omega-titanium, (11-20) surface, 6.9 Å slab | LDA | calculated energy gap 0.00 eV [measured: bulk Ti (P63/mmc): band gap 0 eV (a metal, no gap)]